DFT results

r²SCAN run on NbV5 (Cmmm), (001) biaxial strain, ε = -1.5% finished: a = 4.230 Å, unit cell dimension b = 12.79 Å, lattice parameter c = 3.084 Å, density = 6.918 g cm⁻³, mean nearest-neighbour distance = 2.545 Å, shortest Nb nearest-neighbour distance = 2.617 Å
r2SCAN+rVV10 run on ZrNbSe3Te (Pm) finished: a = 6.370 Å, unit cell dimension b = 3.669 Å, lattice parameter c = 12.75 Å, density = 6.114 g cm⁻³, mean nearest-neighbour distance = 2.661 Å, conventional unit-cell parameter β = 90.07 deg
r²SCAN run on Al3Cu4 (I4/mmm), uniaxial strain ε = -1% along [001] finished: a = 3.113 Å, lattice parameter c = 18.44 Å, density = 6.226 g cm⁻³, mean nearest-neighbour distance = 2.513 Å, shortest Al nearest-neighbour distance = 2.499 Å, longest Al–neighbour distance in the first coordination sphere = 3.113 Å [observed: unstrained Al3Cu4 (ζ): density = 5.6 g/cm³]
HSE06+D3 run on α-CF4 (C2/c) (remark: doubtful: the pseudopotential, basis or grid may have caused an error) finished: a = 8.475 Å, unit cell dimension b = 4.284 Å, lattice parameter c = 8.365 Å, density = 2.212 g cm⁻³ [observed: a = 8.435, b = 4.32, c = 8.48 Å (diffraction, on the paper's own axes)]
r²SCAN run on NiAs-type niobium(II) sulfide, uniaxial strain ε = -1.5% along [11-20] finished: a = 3.300 Å, lattice parameter c = 6.657 Å, density = 6.682 g cm⁻³, mean nearest-neighbour distance = 2.521 Å, shortest Nb nearest-neighbour distance = 2.521 Å, longest Nb–neighbour distance in the first coordination sphere = 2.524 Å [observed: unstrained NbS (NiAs type, P63/mmc): a = 3.32, c = 6.46 Å (with excess S, X-ray powder diffraction)]
r²SCAN run on FeCoSe3 (Cmc21) finished: a = 3.501 Å, unit cell dimension b = 18.39 Å, lattice parameter c = 4.899 Å, density = 7.407 g cm⁻³, mean nearest-neighbour distance = 2.327 Å
HSE run on BeAs2 (C2/c) finished: a = 10.65 Å, unit cell dimension b = 10.65 Å, lattice parameter c = 8.357 Å, density = 4.695 g cm⁻³, mean nearest-neighbour distance = 2.228 Å, conventional unit-cell parameter β = 108.6 deg
HSE run on ordered Sn0.75Ge0.25O2 (Immm) finished: a = 6.224 Å, unit cell dimension b = 6.607 Å, lattice parameter c = 6.625 Å, density = 6.787 g cm⁻³, mean nearest-neighbour distance = 1.960 Å, shortest O nearest-neighbour distance = 1.906 Å
r2SCAN+rVV10 run on Sn3Si3C4Ge2 (P3m1), at 3 GPa finished: a = 3.328 Å, lattice parameter c = 20.26 Å, density = 5.414 g cm⁻³, mean nearest-neighbour distance = 2.052 Å, shortest Sn nearest-neighbour distance = 2.073 Å, longest Sn–neighbour distance in the first coordination sphere = 2.247 Å
r2SCAN+D3(BJ) run on C4Cl4S3 (P-1), at 4.5 GPa finished: a = 6.955 Å, unit cell dimension b = 7.383 Å, lattice parameter c = 8.349 Å, density = 2.542 g cm⁻³, mean nearest-neighbour distance = 1.649 Å, shortest Cl nearest-neighbour distance = 1.683 Å
GGA-PBEsol run on Nb5Mn4Ru (P4/mmm) finished: a = 3.045 Å, lattice parameter c = 15.29 Å, density = 9.202 g cm⁻³, mean nearest-neighbour distance = 2.624 Å
r²SCAN run on LaPtPd2Ga2 (Cmmm), (010) biaxial strain, ε = -1.2% finished: a = 5.563 Å, unit cell dimension b = 9.847 Å, lattice parameter c = 3.952 Å, density = 10.53 g cm⁻³, mean nearest-neighbour distance = 2.668 Å, shortest Ga nearest-neighbour distance = 2.551 Å
r²SCAN run on Cr3C (Pnma) finished: a = 5.185 Å, unit cell dimension b = 6.580 Å, lattice parameter c = 4.481 Å, density = 7.299 g cm⁻³, mean nearest-neighbour distance = 2.026 Å [observed: a = 5.12, b = 6.8, c = 4.58 Å (on the paper's own axes)]
GGA-PBEsol run on PdPt2CoGe2 (P-6m2) finished: a = 4.185 Å, lattice parameter c = 5.527 Å, density = 13.88 g cm⁻³, mean nearest-neighbour distance = 2.509 Å
HSE06+D3 run on C10H8N2S2 (P21/c) finished: a = 8.147 Å, unit cell dimension b = 6.516 Å, lattice parameter c = 9.797 Å, density = 1.518 g cm⁻³, mean nearest-neighbour distance = 1.236 Å, conventional unit-cell parameter β = 112.0 deg
r2SCAN+D3(BJ) run on C4Cl3CoO4Ge (R3), at 2 GPa finished: a = 9.413 Å, lattice parameter c = 8.533 Å, density = 2.663 g cm⁻³, mean nearest-neighbour distance = 1.498 Å, shortest Cl nearest-neighbour distance = 2.152 Å, longest Cl–neighbour distance in the first coordination sphere = 2.152 Å
r²SCAN run on CoNi4Ag3 (Cmmm) finished: a = 7.183 Å, unit cell dimension b = 7.719 Å, lattice parameter c = 3.781 Å, density = 9.778 g cm⁻³, mean nearest-neighbour distance = 2.570 Å
HSE run on NaAgI6 (P-1) finished: a = 4.741 Å, unit cell dimension b = 7.678 Å, lattice parameter c = 10.42 Å, density = 3.974 g cm⁻³, mean nearest-neighbour distance = 2.762 Å, shortest I nearest-neighbour distance = 2.689 Å
r²SCAN run on MoRu4Co3 (Cmm2), at 3 GPa finished: a = 5.312 Å, unit cell dimension b = 8.290 Å, lattice parameter c = 4.594 Å, density = 11.12 g cm⁻³, mean nearest-neighbour distance = 2.552 Å, shortest Co nearest-neighbour distance = 2.529 Å
r²SCAN run on orthorhombic zinc germanium dinitride, uniaxial strain ε = +0.75% along [100] finished: a = 5.494 Å, unit cell dimension b = 6.417 Å, lattice parameter c = 5.188 Å, density = 6.029 g cm⁻³, mean nearest-neighbour distance = 1.902 Å, shortest N nearest-neighbour distance = 1.856 Å [observed: ZnGeN2 (Pna21): a = 5.454, b = 6.441, c = 5.194 Å (diffraction, on the paper's own axes)]
r²SCAN run on Ga2Al2NAs3 (P-4m2) finished: a = 3.817 Å, lattice parameter c = 10.70 Å, density = 4.603 g cm⁻³, mean nearest-neighbour distance = 2.302 Å, shortest As nearest-neighbour distance = 2.407 Å, longest As–neighbour distance in the first coordination sphere = 2.418 Å
GGA-PBEsol run on iron palladium (Pmma) finished: a = 4.311 Å, unit cell dimension b = 2.665 Å, lattice parameter c = 4.589 Å, density = 10.22 g cm⁻³, mean nearest-neighbour distance = 2.612 Å
r²SCAN run on Ca6VSO7 (F-43m) finished: a = 9.696 Å, density = 3.174 g cm⁻³, mean nearest-neighbour distance = 2.188 Å
HSE06+D3 run on C6H4F8N2O6 (P-1), at 1 GPa finished: a = 4.885 Å, unit cell dimension b = 6.208 Å, lattice parameter c = 8.810 Å, density = 2.234 g cm⁻³, mean nearest-neighbour distance = 1.259 Å, shortest H nearest-neighbour distance = 1.088 Å
r²SCAN run on Hf3SiC (Cmcm), -0.8% biaxial strain in the (001) plane finished: a = 3.392 Å, unit cell dimension b = 10.95 Å, lattice parameter c = 8.708 Å, density = 11.82 g cm⁻³, mean nearest-neighbour distance = 2.355 Å, shortest Hf nearest-neighbour distance = 2.260 Å
r2SCAN+D3(BJ) run on C12H10N2Te2 (P1), at 3 GPa finished: a = 5.035 Å, unit cell dimension b = 6.711 Å, lattice parameter c = 8.463 Å, density = 2.761 g cm⁻³, mean nearest-neighbour distance = 1.246 Å, shortest C nearest-neighbour distance = 1.086 Å
r²SCAN run on orthorhombic nickel monogermanide (Pnma), (001) biaxial strain, ε = +1% finished: a = 5.379 Å, unit cell dimension b = 3.468 Å, lattice parameter c = 5.749 Å, density = 8.135 g cm⁻³, mean nearest-neighbour distance = 2.330 Å, shortest Ni nearest-neighbour distance = 2.330 Å [observed: NiGe (Pnma): a = 5.381, b = 3.428, c = 5.811 Å (diffraction, on the paper's own axes)]
r²SCAN run on AuAl (P21/m), uniaxial strain ε = +1.5% along [001] finished: a = 6.355 Å, unit cell dimension b = 3.310 Å, lattice parameter c = 6.537 Å, density = 10.83 g cm⁻³, mean nearest-neighbour distance = 2.601 Å, shortest Au nearest-neighbour distance = 2.591 Å [observed: unstrained AuAl (distorted MnP (B31) type, P21/m): density = 11 g/cm³ (X-ray density, Guinier X-ray diffraction)]
HSE run on zinc dioxide (Pa-3) finished: a = 4.896 Å, density = 5.510 g cm⁻³, mean nearest-neighbour distance = 1.677 Å, shortest Zn nearest-neighbour distance = 2.113 Å, longest Zn–neighbour distance in the first coordination sphere = 2.113 Å [observed: a = 4.871 Å (cubic, X-ray diffraction), density = 5.6 g/cm³ (cubic, X-ray density, Z = 4)]
GGA-PBEsol run on ZrMn2P2 (I4/mmm) finished: a = 3.789 Å, lattice parameter c = 8.982 Å, density = 6.775 g cm⁻³, mean nearest-neighbour distance = 2.330 Å
r²SCAN run on ordered Cd0.6Zn0.4Se0.2Te0.1S0.7 (Pm) finished: a = 7.063 Å, unit cell dimension b = 4.088 Å, lattice parameter c = 17.13 Å, density = 4.899 g cm⁻³, mean nearest-neighbour distance = 2.457 Å, conventional unit-cell parameter β = 97.75 deg
r²SCAN run on Na2Cu2CrTe4 (C2/m) finished: a = 15.33 Å, unit cell dimension b = 4.009 Å, lattice parameter c = 7.838 Å, density = 5.516 g cm⁻³, mean nearest-neighbour distance = 2.766 Å, conventional unit-cell parameter β = 113.2 deg